According to DFT (PBEsol), B8P3N5 [Cm] has an atomic volume of 8 Å3/atom.

At the PBE+D3(BJ) level, monoclinic Ta2Se5 [C2/m, No. 12] shows an atomic volume of 21 Å3/atom.

Experiment gives CoSi2 (Fm-3m) a volume of 12.87 Å³/atom (diffraction). According to PET-OMat-S (machine-learned potential), fluorite-type CoSi2 [Fm-3m, No. 225] has an atomic volume of 13 Å3/atom.

At the DFT-LDA level, orthorhombic WCu [Cmme, No. 67] shows an atomic volume of 13 Å3/atom.

According to DFT (PBE), monoclinic Ga6AlInN8 [Pm, No. 6] has an atomic volume of 12 Å3/atom.

According to DFT (PBE), GeSi4C [Cm] has an atomic volume of 17 Å3/atom.

At the PET-OMAD-S (machine-learned potential) level, tetragonal ZrAs2S6 [P42/m, No. 84] shows an atomic volume of 27 Å3/atom.

At the PBE+D3(BJ) level, monoclinic In2SeS [C2/m, No. 12] shows an atomic volume of 24 Å3/atom.